Simulation summary

N1 Sc3 Y1 [Pm-3m, cubic] by DFT (LDA) → average volume per atom 18.6 Å3/atom
TiCoNiAl [P4mm] by DFT-PBE → average volume per atom 12.8 Å3/atom
Ag1 Ca1 Mg1 N1 [F-43m, cubic] by DFT-PBE → average volume per atom 17.7 Å3/atom
Al1 Ga1 P1 Sb1 [P3m1, trigonal] by DFT (LDA) → average volume per atom 23.8 Å3/atom
Be1 Pb4 S1 Se4 [I4mm, tetragonal], external pressure of 1.5 GPa by rev-vdW-DF2 → average volume per atom 25.8 Å3/atom
Ga1 Li1 S1 Se1 [P3m1, trigonal] by DFT (LDA) → average volume per atom 19.9 Å3/atom
zincblende mercury telluride by DFT-r2SCAN → average volume per atom 35.6 Å3/atom [observed: volume 33.50 Å³/atom (diffraction)]
ordered Ge0.4Si0.6 [C2/m, monoclinic], (001) in-plane biaxial strain of +1% by PET-MAD-S 1.6 (machine-learned potential) → average volume per atom 21.4 Å3/atom
rocksalt niobium nitride by RPBE → average volume per atom 10.9 Å3/atom [observed: volume 10.47 Å³/atom (diffraction)]
α-GeTe [R3m], +1% uniaxial strain along [11-20] by PET-MAD-S 1.6 (machine-learned potential) → average volume per atom 27.9 Å3/atom [observed: unstrained GeTe (Fm-3m): volume 27.27 Å³/atom (diffraction)]
Ba1 S12 Sr7 Zn4 [Pm, monoclinic] by DFT-PBEsol → average volume per atom 23.7 Å3/atom
Na2Bi2S3Se [Imm2], -1.6% uniaxial strain along [001] by PET-OMat-S+D3(BJ) (machine-learned potential) → average volume per atom 23.2 Å3/atom
Ge1 O4 Ti1 [Pmmm, orthorhombic], -1% axial strain in the [100] direction by DFT-PBE → average volume per atom 10.2 Å3/atom
HfZrO4 [Pc] by DFT-PBEsol → average volume per atom 11.1 Å3/atom
Bi2 Sb2 Se3 Te3 [R3m, rhombohedral], (0001) in-plane biaxial strain of -2% by PBE+D4 → average volume per atom 29.6 Å3/atom
FeSi-type RuSi [P213], +2.4% biaxial strain in the (001) plane by DFT (LDA) → average volume per atom 13.1 Å3/atom